Simulation summary

trigonal Al6As2PSb3 (#157) by HSE06 hybrid DFT => calculated width of the largest electronic gap close to EF 1.124 eV, calculated electronic gap between occupied and empty levels 1.124 eV
rhombohedral zinc silicon nitride (#160), Al_Si defect, 1/7 substitution by SCAN => calculated width of the largest electronic gap close to EF 1.410 eV, calculated electronic gap between occupied and empty levels 0.000 eV
trigonal trimagnesium diantimonide (#164), Mg_i⁰ defect, 45-atom supercell at -1.5% equibiaxial strain parallel to (0001), Mg-rich growth conditions by LAK (remark: doubtful: it includes the strain energy of another functional's geometry) => energy of formation 1.93 eV
trigonal ordered MoSe1.5Te0.5 (#156), Te_i⁰ defect, vs. pure elements, 24 atoms/cell by DFT-LDA (remark: doubtful: it includes the strain energy of another functional's geometry) => energy of formation 2.94 eV
orthorhombic ordered Sn0.5Si0.5O2 (#31), (100) facet, film thickness 6.0 Å by DFT (PBE) (remark: doubtful: the cells may differ in a second way, such as a distortion that only some of them made, so their differences needn't come from the stated change) => VBM depth below vacuum 7.50 eV
orthorhombic InAl2SbAs2 (#44), (100) facet, film thickness 6.3 Å by DFT (PBEsol) => electron affinity (EA) 4.93 eV
rhombohedral CsLuS2 (#166), (11-20) facet, film thickness 4.0 Å by r2SCAN meta-GGA => electron affinity (EA) 1.82 eV
TiMoC (P3m1) by PET-OMat-S (machine-learned potential) => V/N 12.7 Å^3/atom
trigonal SnGeSi (#156), (11-20) facet, H-terminated 6.2 Å slab by r2SCAN meta-GGA => electron affinity (EA) 3.23 eV
Sn2GeSTe2 (P3m1) by DFT (PBE) => lattice constant a 4.288 Å, lattice constant c 10.91 Å
orthorhombic Sr2Ca4SnGeO2 (#65) by r2SCAN meta-GGA => calculated energy gap 0.00 eV
FeSi-type RhSn, (001) facet, film thickness 5.1 Å by DFT (PBEsol) => DOS within ~0.2 eV of EF 0.557 states/eV per atom
hexagonal niobium disilicide, (0001) facet, film thickness 6.6 Å by revPBE => calculated energy gap 0.00 eV; vs measured: bulk NbSi2 (P6222): band gap = 0 eV (a metal, no gap)
corundum-type In2O3 (R-3c), (0001) surface, 12.3 Å film by DFT (PBE) => electron affinity (EA) 5.07 eV; vs measured: In2O3 (Ia-3): electron affinity = 4.5 eV
hexagonal SrLa (#187) by PBE+D3(BJ) => calculated energy gap 0.00 eV
titanium(III) bromide, free-standing 2D crystal by WC (remark: doubtful) => DOS within ~0.4 eV of EF 0.678 states/eV per atom, degree of spin polarisation around EF 93.35 %
monoclinic Ga5P2As2Sb (#8), (010) facet, film thickness 4.0 Å by DFT (PBEsol) => average nearest-neighbour interatomic distance 2.353 Å, film thickness measured between the outermost atomic centers 3.139 Å, separation of the closest pair of atoms 2.290 Å
hexagonal ordered Si0.5Sn0.5 (#194), (11-20) facet, film thickness 3.8 Å by DFT (PBE) (remark: doubtful: it includes the strain energy of another functional's geometry) => surface energy σ 0.48 J/m2
β-TaNO (#14) by DFT (PBE) => lattice constant a 5.009 Å, lattice parameter b 5.066 Å, lattice constant c 5.226 Å; vs measured: a = 4.967, b = 5.035, c = 5.183 Å (baddeleyite (monoclinic), 300 K, powder XRD, on the paper's own axes)
Mo (Im-3m), (111) surface, 4.6 Å film by DFT (PBE) => surface energy σ 2.96 J/m2; vs measured: Mo (bcc, Im-3m): mean surface energy = 2.2 J/m²
3R-tungsten(IV) sulfide, free-standing 2D crystal, 2 monolayers by SevenNet-0+D3(BJ) (machine-learned potential) => cleavage energy Ecl 0.53 J/m2
wurtzite indium monoarsenide (#186), (11-20) facet, film thickness 10.7 Å by PBEsol+D3(BJ) => calculated lowest direct bandgap 0.790 eV; vs measured: InAs (wurtzite, P63mc): band gap = 0.48 eV (nanostructure, 10 K, polarized photocurrent spectroscopy)
orthorhombic LaYO2I2 (#74) by SevenNet-l3i5+D3(BJ) (machine-learned potential) => bulk modulus B 31 GPa
monoclinic W2MoReS8 (#6), free-standing 2D crystal, 2 monolayers by PBE+D3(BJ) => cleavage energy Ecl 0.61 J/m2
rhombohedral In2AlGaSb4 (#160) by PW91 => calculated electronic gap between occupied and empty levels 0.000 eV
gamma-gallium monoselenide, free-standing 2D crystal, 4 monolayers by PBE+D3(BJ) => average nearest-neighbour interatomic distance 2.461 Å, out-of-plane distance between the outermost atoms 28.61 Å, average interlayer spacing 7.933 Å
rock-salt calcium monoselenide (#225), (110) facet, film thickness 6.2 Å by PBE0@PBE => calculated energy gap 2.89 eV; vs measured: bulk CaSe (NaCl type, Fm-3m): band gap = 3.85 eV (single crystal, 2 K, indirect, X conduction band to Gamma valence band)
CuGaAsCl (Cc) by DFT (PBE) => lattice constant a 8.513 Å, lattice parameter b 7.915 Å, lattice constant c 7.041 Å, theoretical density 4.152 g/cm^3, average nearest-neighbour interatomic distance 2.352 Å, lattice parameter β (conventional cell) 124.7 deg
orthorhombic W2MoGeSi5 (#42), (010) facet, film thickness 6.8 Å by DFT-LDA => average nearest-neighbour interatomic distance 2.521 Å, film thickness measured between the outermost atomic centers 4.681 Å, separation of the closest pair of atoms 2.492 Å
hexagonal tantalum(III) nitride (#194), (10-10) facet, film thickness 5.1 Å by r2SCAN+SOC => DOS within ~0.2 eV of EF 0.528 states/eV per atom
tetragonal ordered Sc0.5Al0.5N (#123) by DFT (PBE) => calculated lowest direct bandgap 0.651 eV
rhombohedral Al2AsBi (#160), (11-20) facet, film thickness 4.2 Å by PBE+D3(BJ) (remark: doubtful: it includes the strain energy of another functional's geometry) => surface energy σ 0.55 J/m2